Task: estimate the SevenNet-l3i5 (machine-learned potential) result for Cu3Ag3Al2 (P21/m, monoclinic) (2:2 superlattice).
Answer: volume 14.9 Å³ per atom

Q: What does SevenNet-l3i5 (machine-learned potential) give for AuAlSn (Pmmn, orthorhombic) (2:2 superlattice)?
A: The volume is 22.5 Å³ per atom.

Task: estimate the PBEsol+D3(BJ) result for BaSrCd2Sb4 (P4mm, tetragonal) (1:1 superlattice).
Answer: volume 27.7 Å³ per atom

Task: estimate the r2SCAN meta-GGA result for Li2Au2SeS (Amm2, orthorhombic) (1:1 superlattice).
Answer: volume 23.5 Å³ per atom

Q: What does DFT (PBEsol) give for Sr3Ca3Zn2 (Pmma, orthorhombic) (2:2 superlattice)?
A: The volume is 35.5 Å³ per atom.

Task: estimate the r2SCAN meta-GGA result for Cr2Ir2CoNi (P-1, triclinic) (2:2 superlattice).
Answer: volume 11.9 Å³ per atom

Q: What does PET-OMat-S (machine-learned potential) give for NbMnNi2 (I4/mmm, tetragonal)?
A: The volume is 12.9 Å³ per atom.

Task: estimate the PET-OMat-S (machine-learned potential) result for Ti4InPb (C2/m) (2 + 2 superlattice).
Answer: volume 19.0 Å³ per atom

Q: What does DFT-LDA give for TaTi (Pm-3m, cubic) (1:1 superlattice)?
A: The volume is 16.3 Å³ per atom.

Task: estimate the HSE06 hybrid DFT result for B4SbAsP2 (Pm, monoclinic) (2:2 superlattice).
Answer: volume 13.5 Å³ per atom

Q: What does MACE-MPA-0 (machine-learned potential) give for CrRu2ZnGa (Pmmn, orthorhombic) (2:2 superlattice)?
A: The volume is 13.7 Å³ per atom.

Task: estimate the PET-MAD-S 1.6 (machine-learned potential) result for Cu4TiGeSe6 (Cm).
Answer: volume 21.6 Å³ per atom

Q: What does DFT (PBEsol) give for CaCoAuSiGe (P-4m2, tetragonal) (2:2 superlattice)?
A: The volume is 17.1 Å³ per atom.

Q: What does r2SCAN meta-GGA give for RhBiS (P213, cubic)?
A: The volume is 19.7 Å³ per atom.

Q: What does PET-OMat-S (machine-learned potential) give for Hf2V2FeRuNi2 (Pmm2, orthorhombic) (2:2 superlattice)?
A: The volume is 14.3 Å³ per atom.

Q: What does rev-vdW-DF2 give for Zr2Sn2S5Se2Te (P3m1) (2 + 2 superlattice)?
A: The volume is 24.6 Å³ per atom.

Q: What does DFT (PBEsol) give for NiMoAs2 (P63/mmc, hexagonal)?
A: The volume is 14.9 Å³ per atom.

Q: What does MACE-MPA-0 (machine-learned potential) give for FeCo4 (I4/m, tetragonal)?
A: The volume is 11.2 Å³ per atom.

Q: What does DFT (PBEsol) give for MoWFe6 (C2/m, monoclinic) (2:2 superlattice)?
A: The volume is 11.9 Å³ per atom.

Q: What does r2SCAN meta-GGA give for ZrTiNi4 (Cmmm, orthorhombic)?
A: The volume is 13.2 Å³ per atom.

Task: estimate the r2SCAN meta-GGA result for Ru2Co2Cu2AlGa (P4mm, tetragonal) (1:1 superlattice) (remark: doubtful).
Answer: volume 12.3 Å³ per atom

Q: What does DFT (PBEsol) give for TaIr2Co (Ama2, orthorhombic)?
A: The volume is 13.8 Å³ per atom.

Task: estimate the PET-OMat-S (machine-learned potential) result for Rb2MnBr4 (I4/mmm, tetragonal) (remark: not the ground state).
Answer: volume 35.9 Å³ per atom

Q: What does DFT (PBEsol) give for Lu2TaNbO8 (P-1, triclinic) (2:2 superlattice)?
A: The volume is 11.7 Å³ per atom.

Task: estimate the DFT (PBEsol) result for CrFeIr2 (Pmm2, orthorhombic) (1:1 superlattice).
Answer: volume 12.4 Å³ per atom

Task: estimate the r2SCAN meta-GGA result for zirconium digermanide (Fddd, orthorhombic).
Answer: volume 18.1 Å³ per atom
In the lab, ZrGe2 (Cmcm) shows a volume of 17.78 Å³/atom (diffraction).

Task: estimate the r2SCAN meta-GGA result for NaTmS2 (R-3m).
Answer: volume 22.0 Å³ per atom
As measured, NaTmS2 (R-3m) has a volume of 21.88 Å³/atom (293 K, diffraction).

Task: estimate the PET-OMAD-S (machine-learned potential) result for Y2ZnMg (P4/mmm, tetragonal).
Answer: volume 24.1 Å³ per atom

Task: estimate the TPSS result for InSn (P-6m2, hexagonal) (1:1 superlattice).
Answer: volume 26.6 Å³ per atom

Task: estimate the r2SCAN-L result for tungstic oxide (P63, hexagonal).
Answer: volume 12.1 Å³ per atom
As measured, WO3 (P21/c) has a volume of 13.24 Å³/atom (diffraction).

Q: What does r2SCAN meta-GGA give for BaSrMg6Ag4 (Pmmm, orthorhombic) (1:1 superlattice)?
A: The volume is 24.7 Å³ per atom.

Task: estimate the vdW-DF-cx result for Cu4InSb (F-43m, cubic).
Answer: volume 15.4 Å³ per atom